Computed values

SiSe2 (P63/mmc) was studied in HSE06+D3(BJ) (remark: doubtful: it relaxed to a cell whose proportions differ from the given one's by over 8%), where its volume equals 20 Å³/atom. As measured, SiSe2 (Ibam) has a volume of 28.25 Å³/atom (diffraction). Ba4Au2BiP (barium gold bismuth phosphide) (No. 47) was studied in PBEsol, where its density equals 7.811 g/cm³, its mean distance to the nearest neighbour equals 3.406 Å, its lattice constant a equals 5.605 Å, its lattice constant b equals 5.632 Å, its lattice constant c equals 7.968 Å and its mean distance from the Bi site to its 6 nearest neighbours equals 3.512 Å. Within PBEsol+D3, Al5As4Sb (No. 82) (remark: doubtful) is found to have an electron effective mass of 0.31 m_e. Within r²SCAN, Lu2OS2 (No. 14) is found to have a formation energy of -2.9 eV/atom. LaYO3 (lanthanum yttrium oxide) (No. 74) ((100) biaxial strain, ε = -2%) was studied in HSE06, where its calculated band gap equals 5.5 eV. ZrMnGe (zirconium manganese germanide) (No. 139) (+1.5% [001] uniaxial strain) was studied in SCAN (remark: doubtful), where its volume equals 17 Å³/atom. Within rev-vdW-DF2, Pt5Se9Te (Cm) (-1.2% uniaxial strain along [001]) is found to have a density of states within about 0.4 eV of the Fermi level of 0.322 states/eV per atom, an energy relative to the unstrained cell of 0.694 meV/atom and a uniaxial stress, positive in tension of -0.860 GPa. Within r²SCAN, Sr2RuMnO6 (strontium ruthenium manganese oxide) (No. 87) (remark: not the ground state) is found to have a largest spin moment on one atom of 2.792 μB. Within DD-PBE0, KInI3 (potassium indium iodide) (No. 148) is found to have a calculated smallest direct gap of 1.814 eV. W3MoSe6Te2 (No. 25) (strained +6.75% in shear between [010] and [001]) was studied in rev-vdW-DF2, where its energy relative to the unstrained cell equals 4.516 meV/atom and its shear stress equals 0.630 GPa. Within PBEsol, the Fe-Pd-Cu compound FePdCu2 (No. 119) (remark: without LO-TO splitting) is found to have a highest zone-center phonon of 254 cm-1. Within PET-OMat-S (machine-learned potential), Ag3Ba2SrAsSb2 (No. 38) is found to have a volume of 29 Å³/atom. WFeB2 (Pnma) (+2% uniaxial strain along [001]) was studied in LDA, where its density of states within about 0.4 eV of the Fermi level equals 0.509 states/eV per atom. Within PET-MAD-S 1.6 (machine-learned potential), YPd6Sb (yttrium palladium antimonide) (No. 123) is found to have a formation energy of -0.7 eV/atom. Within PET-OMAD-S (machine-learned potential), YSc2Al2N5 (R3m) is found to have a lowest optical phonon at the zone centre (negative if imaginary) of 100.3 cm⁻¹. Within PBEsol, the Ta-Fe-Ir compound Ta4FeIr3 (No. 139) (constrained to the Hf4FeIr3 lattice) is found to have a mean distance to the nearest neighbour of 2.666 Å and a mean distance from the Ta site to its 14 nearest neighbours of 2.980 Å.